Compound, Space group, System, Functional, Remark, Result, lab value
D019 Fe3Ga, P63/mmc, spins up-up-down, HSE06 hybrid DFT, -, calculated band gap 0.0 eV, -
rhombohedral B7N5P2, R3m, -1.5% biaxial strain in the (11-20) plane, r2SCAN meta-GGA, -, lattice constant c 47.17 Å; density 3.396 g/cm³; mean distance to the nearest neighbour 1.589 Å; shortest distance from N to its first shell of neighbours 1.536 Å; longest distance from N to its first shell of neighbours 1.665 Å; strain normal to the (11-20) plane 0.541 %, -
hexagonal Mn2Ir3Ge, P6_3/mmc, -, r2SCAN meta-GGA, not the ground state, net moment 1.5 μB/atom, -
bcc elemental tantalum, -, -, vdW-DF2, -, calculated band gap 0.0 eV, "band gap = 0 eV (a metal, no gap)"
HMnOBr, Pmc21, on the lattice of HMnOCl, r2SCAN meta-GGA, -, mean distance to the nearest neighbour 1.662 Å; mean distance from the Br site to its 6 nearest neighbours 2.649 Å, -
monoclinic C8H8Br4, P2_1/c, -, rVV10, doubtful, mean electron mass 2.24 m_e, -
tetragonal Y2SiCrO8, I-4, -, GGA-PBEsol, -, energy of formation -2.9 eV/atom, -
cubic BaBi2, Fd-3m, -, r2SCAN meta-GGA, -, volume 37 Å³/atom, -
monoclinic O2IF, Cc, -, TASK, -, mean electron mass 0.75 m_e, -
wolframite-type gallium orthotantalate, -, -, GGA-PBEsol, -, static permittivity 23, -
triclinic C10H14FeN4O12, P-1, at 4 GPa, mBJ, -, net moment 0.1 μB/atom, -
tetragonal Fe5Co2Sn, I4/mmm, -, r2SCAN meta-GGA, -, elastic constant C13 142.7 GPa; elastic constant C33 194.1 GPa; elastic constant C44 115.5 GPa; largest spin moment on one atom 2.929 μB; Poisson's ratio (Hill average) 0.306; longitudinal speed of sound in a polycrystal 5.511 km/s, -
trigonal Pb2Zn2Se3Te, P3m1, -, GGA-PBEsol, -, energy of formation -0.4 eV/atom, -
monoclinic V2TaC2, C2/c, -, HSE06 hybrid DFT, -, energy of formation -0.6 eV/atom, -
monoclinic magnesium germanium nitride (MgGeN2), Cm, -, RPA@r2SCAN, -, energy of formation -0.6 eV/atom, -
hexagonal MnPtAl, P6_3/mmc, -, MACE-MPA-0 (machine-learned potential), -, elastic constant C44 25.96 GPa; Poisson's ratio (Hill average) 0.360; longitudinal speed of sound in a polycrystal 4.534 km/s; transverse speed of sound in a polycrystal 2.120 km/s; elastic Debye temperature 289.7 K, -
Zr2AgNiCu2In2, P-4m2, -, PET-OMat-S (machine-learned potential), -, lowest optical phonon at the zone centre (negative if imaginary) 54.00 cm⁻¹, -
orthorhombic aluminium tetraoxycarbide (Al4CO4), Cmc2_1, -0.5% uniaxial strain along [100], GGA-PBEsol, -, "median energy of the optical transitions 8.797 eV; energy relative to the unstrained cell 0.217 meV/atom; uniaxial stress, positive in tension -1.058 GPa", -
orthorhombic TiNb5Ga2C2, Amm2, on the lattice of Zr5TiGa2C2, MACE-MPA-0 (machine-learned potential), -, shear modulus (Hill average) 43.39 GPa; Young's modulus (Hill average) 102.8 GPa; Poisson's ratio (Hill average) 0.184; longitudinal speed of sound in a polycrystal 4.111 km/s; transverse speed of sound in a polycrystal 2.557 km/s; elastic Debye temperature 326.9 K, -
C6H6Cl6FeO9Ru2, P-1, at 1 GPa, TASK, -, net moment 0.1 μB/atom, -
Au2Cu4Sn3, C2/m, -, r2SCAN meta-GGA, -, density of states within about 0.2 eV of the Fermi level 0.279 states/eV per atom, -
Ca4AgGeN2, Amm2, -, r2SCAN meta-GGA, -, density of states within about 0.2 eV of the Fermi level 0.145 states/eV per atom, -
monoclinic RuInO4, P2_1/c, +1.5% biaxial strain in the (001) plane, HSE06 hybrid DFT, -, largest spin moment on one atom 2.125 μB, -
hexagonal CaBi2HfO6, P-6m2, -, DFT-LDA, -, energy of formation -2.3 eV/atom, -
monoclinic RhSnTe, P2_1/c, at 0.5 GPa, HSE06 hybrid DFT, -, calculated smallest direct gap 0.696 eV, -
trigonal La9Ru2Sn3, P-3m1, -, PET-OMat-S (machine-learned potential), -, energy of formation -0.4 eV/atom, -
CsK2RhO2, I4/mmm, +3% biaxial strain in the (001) plane, DFT-LDA, -, net moment 0.3 μB/atom, -
tetragonal La5As4Bi, I4/mmm, -1% uniaxial strain along [110], SevenNet-0 (machine-learned potential), -, volume 31 Å³/atom, -
hexagonal barium digermanide (BaGe2), P6/mmm, -, HSEsol, -, calculated band gap 0.0 eV, "BaGe2 (orthorhombic, Pnma): band gap = 1.0 eV"
tetragonal Mg3CdN2O, P4/mmm, -, GGA-PBEsol, -, energy of formation -1.0 eV/atom, -
alpha-elemental iron, -, "+3% biaxial strain in the (110) plane, other dimensions held", DFT-LDA, -, "orbital moment of the most magnetic element 0.060 μB; energy relative to the unstrained cell 31.61 meV/atom; mean in-plane stress, positive in tension 14.97 GPa", -
tetragonal MgBeZn2Se4, I-42m, -, GGA-PBEsol, -, density 4.586 g/cm³; mean distance to the nearest neighbour 2.329 Å; lattice constant a 5.640 Å; lattice constant c 10.93 Å; mean distance from the Be site to its 4 nearest neighbours 2.237 Å, -